crystal & space group & functional & remark & atomic volume [Å³ per atom] & expt. \\
\hline
Mo12SnPb3 & Fm-3 & PET-OMat-S (machine-learned potential) & - & 17 & - \\
ordered Cd$_{0.5}$Hg$_{0.5}$Te & P2$_{1}$/c & rVV10 & - & 34 & - \\
TaHf2S4Te2 & Cm & HSE06+D3(BJ) & - & 22 & - \\
TaTi$_{3}$Mo$_{2}$ & P4/mmm & r2SCAN meta-GGA & - & 17 & - \\
SrNbNO$_{2}$ & I4cm & HSE06 hybrid DFT & - & 13 & - \\
Ti2Ni & Fmmm & HSE06 hybrid DFT & doubtful: a missing or small moment may come from starting with too little spin, or none & 14 & Ti2Ni (Fd-3m): volume = 14.94 Å³/atom (diffraction) \\
Ta$_{2}$ZnCl$_{6}$ & C2/m & rev-vdW-DF2 & - & 20 & - \\
ScNbFeGe2 & C2/m & r2SCAN+rVV10 & - & 16 & - \\
Li$_{2}$Mg$_{2}$BiAs & P$\bar{4}$m2 & DFT (PBEsol) & - & 22 & - \\
Y$_{3}$Pd$_{3}$Si$_{2}$Ge & P$\bar{6}$2m & r2SCAN meta-GGA & - & 19 & - \\
Cs2IrCl4Br2 & I4/mmm & DFT (PBEsol) & - & 30 & - \\
ordered In$_{0.5}$Ga$_{0.5}$As & Cmmm & r2SCAN+D4 & - & 27 & - \\